{"compound": "In7 Te10", "space_group": "#155", "system": "under biaxial strain of +1.5% in the (0001) plane, other dimensions fixed", "method": "DFT-HSE06", "calculated smallest valence-to-conduction band gap at the same k-point [eV]": 1.750}
{"compound": "Ga8 Ru1 U2", "space_group": "#123", "system": "+2.4% [001] uniaxial strain, lateral dimensions fixed", "method": "DFT-r2SCAN", "remark": "not the ground state", "electronic density of states near the Fermi level (within about 0.4 eV) [states/eV per atom]": 0.524, "spin polarisation near the Fermi level [%]": 19.47}
{"compound": "lead sulphide (PbS)", "space_group": "#221", "system": "at 6 GPa", "method": "DFT-PBEsol", "remark": "doubtful", "electronic density of states near the Fermi level (within about 0.2 eV) [states/eV per atom]": 0.394}
{"compound": "Ag1 Ir1 Ru4", "space_group": "#156", "system": "constrained to the IrCo4Ag lattice", "method": "MACE-MPA-0 (machine-learned potential)", "polycrystalline shear modulus in the Voigt-Reuss-Hill approximation [GPa]": 204.6, "isotropic Young's modulus in the Voigt–Reuss–Hill (VRH) scheme [GPa]": 544.3, "elastic modulus C11 [GPa]": 850.4, "elastic modulus C12 [GPa]": 379.5, "elastic modulus C13 [GPa]": 369.7, "elastic modulus C33 [GPa]": 863.6}
{"compound": "manganese(II) telluride (MnTe)", "space_group": "#216", "method": "MS-PBEl", "largest single-site spin moment (m_max) [μB]": 4.451, "measured": "MnTe (NiAs type, P63/mmc): ordered moment = 5 μB (for Mn)"}
{"compound": "Ni3 Sb4 Sr2", "space_group": "#115", "method": "WC", "electronic density of states near the Fermi level (within about 0.2 eV) [states/eV per atom]": 0.498}
{"compound": "Al7 Nb2 Ni2 Ta1", "space_group": "#8", "method": "DFT-r2SCAN", "lattice parameter a [angstrom]": 13.54, "cell parameter along the b axis [angstrom]": 5.394, "c-axis length [angstrom]": 4.939, "density [g/cm³]": 6.213, "mean nearest-neighbor separation [angstrom]": 2.649, "conventional unit cell angle β [°]": 94.09}
{"compound": "C5 Nb2 Ta2", "space_group": "#8", "system": "(001)-plane biaxial strain: -1.2%", "method": "DFT-r2SCAN", "calculated energy gap [eV]": 0.0}
{"compound": "neptunium trifluoride (NpF3)", "space_group": "#176", "method": "DFT-r2SCAN", "formation enthalpy [eV atom⁻¹]": -4.1}
{"compound": "CsBrF6", "space_group": "R-3m", "system": "-3% uniaxial strain along [0001]", "method": "DFT-HSE06", "atomic volume [Å³ per atom]": 20, "measured": "unstrained CsBrF6 (R-3): volume = 17.48 Å³/atom (diffraction)"}
{"compound": "Ge3 Ru7 Si1", "space_group": "#187", "method": "r²SCAN+D3(BJ)-ATM", "atomic volume [Å³ per atom]": 15}
{"compound": "CaMnF6", "space_group": "C2/m", "method": "PET-OMat-S+D3(BJ) (machine-learned potential)", "elastic-constant Debye temperature TD [K]": 358.7}